DFT results

At the HSE06 level, NaAuC2 (P4/mmm) (+2% biaxial strain in the (001) plane) shows a theoretical smallest valence-to-conduction band gap at the same k-point of 2.282 eV, a strain-induced change in total energy of 2.185 meV atom⁻¹ and a half-trace of the in-plane stress tensor (compression negative) of 0.888 GPa.

According to HSE06+D3, AsCl5 (P63/mmc) (on the lattice of SbCl5) has a theoretical smallest valence-to-conduction band gap at the same k-point of 2.894 eV.

According to HSE06, Ba2GaNbO6 (No. 123) (uniaxial strain ε = -1.6% along [100]) has a theoretical smallest valence-to-conduction band gap at the same k-point of 2.576 eV, a strain-induced change in total energy of 2.755 meV atom⁻¹ and a uniaxial normal stress (compression negative) of -4.344 GPa.

According to v2-sregTM, CaCu2Se2 (P-3m1) has a theoretical smallest valence-to-conduction band gap at the same k-point of 0.902 eV.

At the B3LYP level, BaNb2O6 (Pmma) (+2.4% biaxial strain in the (001) plane, other dimensions held) shows a theoretical smallest valence-to-conduction band gap at the same k-point of 4.019 eV. As measured, unstrained BaNb2O6 (C2221) has a band gap of 3.84 eV (powder, diffuse reflectance).

At the HSE12s level, CsRb3Cd4O2Te4 (P1) shows a theoretical smallest valence-to-conduction band gap at the same k-point of 2.367 eV.

At the PBEsol+D3(BJ) level, C7H5BrO2 (P21) shows a theoretical smallest valence-to-conduction band gap at the same k-point of 2.285 eV.

At the HLE16 level, Rh4P4Se3S (No. 146) shows a theoretical smallest valence-to-conduction band gap at the same k-point of 1.329 eV.

At the HSE06+D3 level, Pt5S8Se2 (No. 164) (uniaxial strain ε = +3% along [1-100]) shows a theoretical smallest valence-to-conduction band gap at the same k-point of 1.347 eV, a strain-induced change in total energy of 8.812 meV atom⁻¹ and a uniaxial normal stress (compression negative) of 5.092 GPa.

At the HSE06+D3(BJ) level, C6H8Te4 (No. 1) (at a pressure of 4 GPa) shows a theoretical smallest valence-to-conduction band gap at the same k-point of 1.095 eV and a hole conductivity effective mass (directional harmonic mean) of 0.942 m₀.

According to HSE06, Rb2PbSb2 (Ibam) has a theoretical smallest valence-to-conduction band gap at the same k-point of 0.897 eV, a polycrystalline shear modulus in the Voigt-Reuss-Hill approximation of 5.34 GPa, a Hill-averaged Young's modulus of 14.19 GPa, a Poisson's ratio (Hill) of 0.330, a polycrystalline P-wave velocity of 2.154 km s⁻¹ and a v_t (polycrystal) of 1.086 km s⁻¹.

At the HSE06@PBE level, CdZnS2 (P-4m2) (+0.8% biaxial strain in the (110) plane) shows a theoretical smallest valence-to-conduction band gap at the same k-point of 2.434 eV.

According to HSE06, SnSe (I4/m) (+1.6% biaxial strain in the (001) plane, other dimensions held) has a theoretical smallest valence-to-conduction band gap at the same k-point of 1.843 eV. As measured, unstrained SnSe (orthorhombic, Pnma) has a smallest direct gap of 1.2 eV (300 K).

At the revTPSS level, RbLiH2Br2Cl2 (No. 5) shows a theoretical smallest valence-to-conduction band gap at the same k-point of 4.948 eV.

According to HSE06, GaBP2 (No. 115) (in the unit cell of GaBAs2) has a theoretical smallest valence-to-conduction band gap at the same k-point of 1.795 eV.

At the HSE06+D3(BJ) level, C6H8As2 (No. 14) (at a pressure of 4 GPa) shows a theoretical smallest valence-to-conduction band gap at the same k-point of 1.541 eV and a hole conductivity effective mass (directional harmonic mean) of 0.387 m₀.

At the PBE0 level, InGaAlAs3 (No. 156) shows a theoretical smallest valence-to-conduction band gap at the same k-point of 1.471 eV.

At the HSE06 level, double perovskite MgLa2GeO6 (-3% (0001) biaxial strain) shows a theoretical smallest valence-to-conduction band gap at the same k-point of 6.054 eV and a half-trace of the in-plane stress tensor (compression negative) of -11.89 GPa.

At the PBEsol level, NaP3O8 (No. 12) shows a theoretical smallest valence-to-conduction band gap at the same k-point of 4.592 eV.

According to WC, Mg2ZnGeO4 (No. 12) has a theoretical smallest valence-to-conduction band gap at the same k-point of 2.490 eV.

At the GW (G0W0 from r2SCAN) level, minium (Pb3O4) (uniaxial strain ε = -2.4% along [110]) shows a theoretical smallest valence-to-conduction band gap at the same k-point of 2.277 eV.

According to HSE06, Zr4Pd4In2BiSb (No. 82) (+1.5% (001) biaxial strain) has a theoretical smallest valence-to-conduction band gap at the same k-point of 0.559 eV, a strain-induced change in total energy of 5.444 meV atom⁻¹ and a half-trace of the in-plane stress tensor (compression negative) of 2.773 GPa.

At the DSH level, CsLiZrF6 (No. 149) (+3% equibiaxial strain in (0001), other strain components zero) shows a theoretical smallest valence-to-conduction band gap at the same k-point of 13.14 eV.

At the HSE06 level, SrGe2I6 (No. 12) (+1% (001) biaxial strain) shows a theoretical smallest valence-to-conduction band gap at the same k-point of 3.081 eV.